How well do first-principles methods describe CaFe4O6 (Cmcm)?

Volume: calculated: r2SCAN 10.42 Å³/atom; r²SCAN+U 10.61 Å³/atom; r²SCAN+rVV10 10.33 Å³/atom | expt.: 10.61 Å³/atom (diffraction)